Simulation summary

Compound & Symmetry & Case & Method & Remark & Result & measured \\
\hline
zinc-blende CdS & F-43m & - & GGA-PBEsol & - & average volume per atom 24.7 Å^3/atom & volume = 24.81 Å³/atom (diffraction) \\
palladium monosilicide & Pnma, No. 62 & lattice parameters set to PdGe values & r²SCAN & - & DOS near EF (about ±0.2 eV) 0.257 states/eV per atom & - \\
tungsten diarsenide & C2/m, No. 12 & - & GGA-PBE & - & average volume per atom 17.3 Å^3/atom & - \\
Mg2ZrTiS6 & R3 & -1% uniaxial strain along [11-20] & PET-OMAD-S (machine-learned potential) & - & lowest optical-branch frequency at the BZ center (negative for an imaginary mode) 93.12 cm-1 & - \\
Cs3Cl2Br & Immm & -3.6% uniaxial strain along [100], other dimensions held & GGA-PBEsol & doubtful & directional harmonic mean hole mass ⟨1/mh*⟩⁻¹ 1.554 m_0 & - \\
BaPbSn2O6 & P4/mmm, No. 123 & - & PW91 & - & calculated energy band gap 1.13 eV & - \\
WRe3O12 & Pmm2, No. 25 & - & rVV10 & doubtful & formation energy -1.80 eV atom⁻¹ & - \\
beta-germanium nitride & - & input structure in space group P63/m & WC & doubtful: it includes the strain energy of another functional's geometry & formation energy -0.15 eV atom⁻¹ & Ge3N4 (phase not stated): formation enthalpy = -65.3 kJ/mol (298 K) \\